First-principles data

GGA-PBEsol gives Mn5Ni6Al (space group Immm) a mass density of 7.702 g cm⁻³, a mean nearest-neighbour (NN) spacing of 2.475 Å, a lattice parameter along the a axis of 4.098 Å, a unit-cell parameter b of 5.587 Å, a lattice parameter c of 12.31 Å and a mean bond length between the Mn site and its 12 nearest neighbours of 2.601 Å.

r²SCAN predicts that monoclinic Y2C3N6 (space group C2/m, No. 12) has a conduction-band effective mass of 0.80 m0.

revTPSS gives Fe2In (space group P-3m1) a calculated band gap of 0.00 eV.

HSEsol predicts that Au2GaSb2 (space group Cmc21) has a cell volume per atom of 23.1 Å³ per atom.

MACE-MPA-0 (machine-learned potential) predicts that orthorhombic VCoSi (space group Pnma, No. 62) (biaxially strained by +1% in the (010) plane) has a cell volume per atom of 12.1 Å³ per atom. In the lab, unstrained VCoSi (Pnma) shows a volume of 12.23 Å³/atom (293 K, diffraction).

GGA-PBEsol predicts that tetragonal La2IrO5 (space group I4/m, No. 87) (pressurized to 2.5 GPa) has a cell volume per atom of 14.1 Å³ per atom.

r²SCAN predicts that NpB2 (space group P6/mmm) has a net spin moment of 0.00 μB/atom. Measurements on it find a saturation moment per atom of 0.1 μB (AlB2 type, approximate, magnetization).

r²SCAN predicts that tetragonal AuInS2 (space group P4_2/m, No. 84) has a calculated Eg^dir of 3.281 eV.

r2SCAN+SOC predicts that hexagonal Sr2PtCu (space group P6_3/mmc, No. 194) (+3% biaxial strain in (0001), no Poisson relaxation) has a N(E) within ~0.2 eV of EF of 0.667 states/eV per atom, a total energy per atom referenced to zero strain of 18.37 meV/atom and a direction-averaged in-plane stress σip (positive for tension) of 2.828 GPa.

LDA gives trigonal HfMoS2Te2 (space group P3m1, No. 156) (remark: doubtful: it includes the strain energy of another functional's geometry) a ΔHf of -0.78 eV atom⁻¹.

r²SCAN predicts that rhombohedral MgZnSeTe (space group R3m, No. 160) has a lowest optical phonon frequency at Γ (imaginary shown as negative) of 45.04 cm^-1.

r²SCAN gives monoclinic LaBiO2Te (space group P2_1/m, No. 11) a ΔHf of -2.12 eV atom⁻¹.